[GW (G₀W₀@PBE)] KNa2CuO2 in I4mm: calculated smallest direct gap = 3.733 eV
[r2SCAN+D3(BJ)] Ga8Te3Se3S2 in Pm: mean distance to the nearest neighbour = 2.450 Å, lattice constant a = 6.628 Å, lattice constant b = 3.842 Å, lattice constant c = 16.29 Å, β of the conventional cell = 90.73 °, mean distance from the Ga site to its 4 nearest neighbours = 2.487 Å
[PET-OMat-S (machine-learned potential)] Mo4GaSe8 in F-43m: volume = 20.9 Å³/atom; vs experiment: volume 20.20 Å³/atom (100 K, diffraction)
[DFT (PBEsol)] MgCdZn2O4 in P3m1, P3m1 order with 40% unlike pairs: energy relative to the P3m1 order with 20% unlike pairs = -3.317 meV/atom
[PET-OMat-S (machine-learned potential)] Hf2TiVN4 in P4mm, -3.6% uniaxial strain along [100]: volume = 10.5 Å³/atom
[DFT (PBE)] In3Ga in Cmmm, at 3 GPa: density of states within about 0.2 eV of the Fermi level = 0.440 states/eV per atom
[DFT (PBE)] CuFeSe2 in P3m1, +1.5% biaxial strain in the (0001) plane: strain normal to the (0001) plane = -1.168 %
[DFT (PBE)] ZrTi3Ge4Si4 in C2, +0.5% uniaxial strain along [001]: volume = 16.0 Å³/atom
[PBE0@PBE] Zn2In2O5 in P63/mmc, +2% biaxial strain in the (0001) plane: calculated smallest direct gap = 3.191 eV
[HSEsol] Sr2CrN3 in P-1: calculated smallest direct gap = 2.021 eV
[MACE-MPA-0 (machine-learned potential)] HfZr2NbO8 in Pmm2, +1.6% uniaxial strain along [001]: volume = 11.5 Å³/atom
[DFT (PBEsol)] In2Al in I4/mmm: density of states within about 0.2 eV of the Fermi level = 0.478 states/eV per atom
[DFT (PBE)] Hf4S5Se3 in Cm: formation energy = -1.60 eV/atom
[DFT (PBE)] Hf2Zr3O10 in R-3m, at 2 GPa: lattice constant a = 3.596 Å, lattice constant c = 44.05 Å, density = 7.983 g/cm³, mean distance to the nearest neighbour = 2.194 Å, shortest distance from O to its first shell of neighbours = 2.182 Å, longest distance from O to its first shell of neighbours = 2.222 Å
[r2SCAN meta-GGA] Ta3WSi8 in C2: density of states within about 0.4 eV of the Fermi level = 0.420 states/eV per atom
[PET-MAD-S 1.6 (machine-learned potential)] W3Ag2 in Fmmm, -1.2% biaxial strain in the (100) plane: energy relative to the unstrained cell = 3.534 meV/atom, mean in-plane stress, positive in tension = -2.884 GPa
[MACE-MPA-0 (machine-learned potential)] Li5TaS5 in C2/m: shear modulus (Hill average) = 24.03 GPa, Young's modulus (Hill average) = 61.25 GPa, Poisson's ratio (Hill average) = 0.274, longitudinal speed of sound in a polycrystal = 5.013 km/s, transverse speed of sound in a polycrystal = 2.795 km/s, elastic Debye temperature = 350.6 K
[HSE06 hybrid DFT] HfGe3O8 in Immm, on the lattice of HfTi3O8: calculated smallest direct gap = 2.579 eV
[DFT-LDA] GaAl2AsSb2 in P3m1: volume = 26.5 Å³/atom
[DFT (PBEsol)] ScVAlC in P-6m2: formation energy = -0.50 eV/atom
[DFT-LDA] HgZnSe2 in R3m: volume = 24.8 Å³/atom
[PET-OMAD-S (machine-learned potential)] CaCd2Sb2 in P-3m1: volume = 27.8 Å³/atom; vs experiment: volume 28.44 Å³/atom (diffraction)
[DFT (PBE)] TiW in Pm-3m, -0.5% biaxial strain in the (001) plane: volume = 16.0 Å³/atom
[WC] Fe6PtGe in P4/mmm, -1.6% uniaxial strain along [001]: density of states within about 0.2 eV of the Fermi level = 0.778 states/eV per atom, spin polarisation near the Fermi level = -22.24 %, largest spin moment on one atom = 2.589 μB
[r2SCAN meta-GGA] CuZnS2 in P-4m2: density of states within about 0.2 eV of the Fermi level = 0.673 states/eV per atom, mean Fermi velocity = 3.252 10⁵ m/s
[MACE-MPA-0 (machine-learned potential)] CsCl-type PdLi in Pm-3m: shear modulus (Hill average) = 31.13 GPa, Young's modulus (Hill average) = 79.90 GPa, elastic constant C11 = 84.38 GPa, elastic constant C12 = 50.02 GPa, elastic constant C44 = 46.31 GPa, Poisson's ratio (Hill average) = 0.283
[DFT (PBE)] LiAlHf2O6 in Pmm2: mean electron effective mass = 0.50 m_e
[PBE+D3(BJ)] In2SeS in P-6m2, +1.5% biaxial strain in the (0001) plane: strain normal to the (0001) plane = -1.045 %
[DFT (PBEsol)] SiGeN2O in P21, -1% biaxial strain in the (100) plane: calculated band gap = 3.88 eV
[DFT (PBEsol)] Zr2NSe in R-3m: volume = 15.7 Å³/atom
[r2SCAN meta-GGA] TiWGa6 in C2/m: density of states within about 0.2 eV of the Fermi level = 0.206 states/eV per atom
[PET-OMAD-S (machine-learned potential)] HfPbGe2 in P-4m2 (remark: without LO-TO splitting): highest zone-center phonon frequency = 226 cm-1